First-principles data

Calculations on orthorhombic ZrTaV$_6$ in Amm2 with HSE06 yield a calculated VBM–CBM gap of 0.00 eV.
Calculations on fcc gold (biaxially strained by -1.5% in the (111) plane) with HSEsol yield a calculated VBM–CBM gap of 0.00 eV. In the lab, unstrained Au (Fm-3m) shows a band gap of 0 eV (a metal, no gap).
With B3LYP, we obtain for Zr2I5Cl in Amm2 a calculated VBM–CBM gap of 0.94 eV.
Calculations on rhombohedral CdCrF$_6$ in R$\bar{3}$ with r2SCANh yield a calculated VBM–CBM gap of 2.20 eV.
Calculations on tetragonal SiGe$_4$C$_3$ in I$\bar{4}$2m with LDA yield a calculated VBM–CBM gap of 0.37 eV.
With WC, we obtain for AgAlSe2 in P-4m2 a calculated VBM–CBM gap of 0.66 eV. Measurements on AgAlSe2 (chalcopyrite, I-42d) find a band gap of 2.55 eV.
Calculations on Na2Se5 in C2/m (+0.75% shear strain between [001] and [010]) with LDA+SOC yield a calculated VBM–CBM gap of 0.24 eV.
With HSE06, we obtain for NiAs-type PtSn (applied [11$\bar{2}$0]–[1$\bar{1}$00] shear of +2.4%) a calculated VBM–CBM gap of 0.00 eV. In experiments on unstrained PtSn (B8_1, P63/mmc), the band gap is 0 eV (a metal, no gap).
With HSE06, we obtain for trigonal W$_2$CrSe$_4$Te$_2$ in P3m1 (at 2 GPa) a calculated VBM–CBM gap of 1.18 eV.
Calculations on trigonal InSeBr (indium selenobromide) in P3m1 with HSEsol yield a calculated VBM–CBM gap of 2.41 eV.
Calculations on hexagonal Ti$_4$RuAlC$_2$ in P$\bar{6}$m2 with LDA yield a calculated VBM–CBM gap of 0.00 eV.
Calculations on elpasolite Cs$_2$ScAgBr$_6$ with HSE06 yield a calculated VBM–CBM gap of 4.16 eV.
Calculations on tetragonal SrAgAl$_3$Ga$_3$ in P4mm (biaxially strained by -0.5% in the (100) plane) with r2SCAN yield a calculated VBM–CBM gap of 0.00 eV.
Calculations on willemite-II trisilicon tetranitride in I$\bar{4}$3d with PBE0@PBE yield a calculated VBM–CBM gap of 6.24 eV. In the lab, Si3N4 (amorphous) shows a band gap of 5.0 eV (approximate value).
With HSE12s, we obtain for rhombohedral Al$_5$NPAs$_3$ in R3m (at 1.5 GPa) a calculated VBM–CBM gap of 0.61 eV.
With HSE06, we obtain for chalcopyrite copper thiogallate (-3% strain along [110], no Poisson relaxation) a calculated VBM–CBM gap of 2.33 eV. When unstrained CuGaS2 (chalcopyrite, I-42d) is measured, the band gap is 2.4 eV.
Calculations on tetragonal CdGeAs$_2$ (cadmium germanium diarsenide) in P$\bar{4}$m2 with PBEsol yield a calculated VBM–CBM gap of 0.00 eV. Experiment gives CdGeAs2 (chalcopyrite, I-42d) a band gap of 0.53 eV (298 K).
With HSE06, we obtain for cubic RbKHgTe in F$\bar{4}$3m a calculated VBM–CBM gap of 2.47 eV.
Calculations on rhombohedral Ba$_2$BiCl in R$\bar{3}$m with GW (G0W0@r2SCAN) yield a calculated VBM–CBM gap of 1.77 eV.
With r2SCAN0, we obtain for LiTaRuSi in F-43m a calculated VBM–CBM gap of 1.92 eV.
With TPSS, we obtain for orthorhombic HfTiV$_2$N$_4$ in Pmm2 (+1.6% strain along [001], no Poisson relaxation) a calculated VBM–CBM gap of 0.00 eV.
With HSE06, we obtain for trigonal NiAgPd$_2$In$_2$ in P3m1 (biaxially strained by +2% in the (11$\bar{2}$0) plane) a calculated VBM–CBM gap of 0.00 eV.
Calculations on ScTaS4 in P2/m (+2.4% biaxial strain in the (100) plane, other dimensions held) with HSE06+D3 yield a calculated VBM–CBM gap of 0.98 eV.
Calculations on CaZn2O3 in I-4m2 with PBEsol+D3 yield a calculated VBM–CBM gap of 1.40 eV.